{"formula": "Mn4Ni3Cu3Si2", "sg": "C2/m", "xc": "DFT-r2SCAN", "crystal density [g/cm^3]": 7.21, "energy relative to the most stable decomposition products [meV per atom]": 6, "cohesive energy of the solid [eV per atom]": 4.32, "N(EF) [per eV per atom]": 0.37}
{"formula": "double perovskite Sr2CoIrO6", "sg": "C2/m", "xc": "r2SCAN+U", "max. atomic moment [Bohr magnetons]": 2.64, "μ_0M_s [T]": 0.00, "ferromagnetic stabilization energy relative to the lowest competing magnetic order [meV per magnetic atom]": -2}
{"formula": "Mg2CuAs2", "sg": "P3m1", "xc": "DFT-PBEsol", "average volume per atom [Å³/atom]": 18.9}
{"formula": "Ti3SnN", "sg": "Pm-3m", "xc": "DFT-PBE", "ΔEf [eV per atom]": -0.87}
{"formula": "InAlTe3", "sg": "Cc", "xc": "HSEsol", "average volume per atom [Å³/atom]": 33.1}
{"formula": "RbCr2F6", "sg": "C2/m", "xc": "r2SCAN+U", "ΔEf [eV per atom]": -2.97}
{"formula": "monoclinic EuI2", "xc": "r2SCAN+rVV10", "compression modulus [GPa]": 19}
{"formula": "Tl2SiOF4", "sg": "P4/mbm", "xc": "DFT-r2SCAN", "ΔEf [eV per atom]": -2.55}
{"formula": "LiMn5O8", "sg": "I-4m2", "xc": "DFT-r2SCAN", "net magnetization [μ_B/atom]": 0.34}
{"formula": "Cs2MnBrCl4", "sg": "P4/mmm", "xc": "r2SCAN linear response, mean field", "mean-field Néel temperature T_N from linear-response theory [K]": 247}
{"formula": "LiLuOF2", "sg": "Pca2_1", "xc": "DFT-r2SCAN", "crystal density [g/cm^3]": 6.72, "energy relative to the most stable decomposition products [meV per atom]": 23, "cohesive energy of the solid [eV per atom]": 5.84}
{"formula": "HgVF6", "sg": "P-1", "xc": "r2SCAN+rVV10", "remark": "the magnetic order is undecided", "max. atomic moment [Bohr magnetons]": 0.76, "μ_0M_s [T]": 0.00, "ferromagnetic stabilization energy relative to the lowest competing magnetic order [meV per magnetic atom]": 0.0}
{"formula": "Bi2CoO2F4", "sg": "Cmce", "xc": "r2SCAN+rVV10", "average volume per atom [Å³/atom]": 13.2}
{"formula": "LuMnRh2", "sg": "Fm-3m", "xc": "DFT-r2SCAN", "crystal density [g/cm^3]": 11.13, "energy relative to the most stable decomposition products [meV per atom]": -6, "cohesive energy of the solid [eV per atom]": 5.34, "N(EF) [per eV per atom]": 0.50}
{"formula": "Ca4FeO5", "sg": "R-3m", "xc": "r2SCAN+U", "computed E_gap [eV]": 2.68}
{"formula": "CsVCl3", "sg": "P6_3/mmc", "xc": "r2SCAN+U fit to orders", "width of the magnon spectrum from mapping the energies of magnetic orders onto a spin model [meV]": 76, "Weiss temperature θ from a fit to spin-configuration energies [K]": -478, "spin-wave velocity vsw from exchange constants fitted to different magnetic orders [km/s]": 34.9, "mean-field Néel temperature T_N from energy mapping [K]": 452}
{"formula": "Cs2SnO2F2", "sg": "I4/mmm", "xc": "r2SCAN+rVV10", "crystal density [g/cm^3]": 5.90, "cohesive energy of the solid [eV per atom]": 4.19}
{"formula": "AgAuIn2Te4", "sg": "P-42m", "xc": "r2SCAN+rVV10", "crystal density [g/cm^3]": 6.47, "energy relative to the most stable decomposition products [meV per atom]": 19, "cohesive energy of the solid [eV per atom]": 3.08}
{"formula": "Mg2Ni3Bi", "sg": "P-3m1", "xc": "DFT-r2SCAN", "crystal density [g/cm^3]": 8.04, "energy relative to the most stable decomposition products [meV per atom]": 179, "cohesive energy of the solid [eV per atom]": 3.28, "N(EF) [per eV per atom]": 0.54}
{"formula": "tetragonal BiOCl", "xc": "DFT-PBE", "crystal density [g/cm^3]": 6.92, "energy relative to the most stable decomposition products [meV per atom]": -94, "cohesive energy of the solid [eV per atom]": 3.62, "experimental value": "density = 7.72 g/cm³ (288 K)"}
{"formula": "Na2LiCuMo2O8", "sg": "C2/m", "xc": "DFT-r2SCAN", "average volume per atom [Å³/atom]": 12.8}
{"formula": "YCuOS", "sg": "P4/nmm", "xc": "DFT-r2SCAN", "average volume per atom [Å³/atom]": 15.1}
{"formula": "RbTlNi4S4", "sg": "P4/mmm", "xc": "r2SCAN+rVV10", "average volume per atom [Å³/atom]": 18.2}
{"formula": "MgCrO4", "sg": "P3121", "xc": "DFT-PBE", "average volume per atom [Å³/atom]": 19.5, "experimental value": "MgCrO4 (Cmcm): volume = 11.78 Å³/atom (diffraction)"}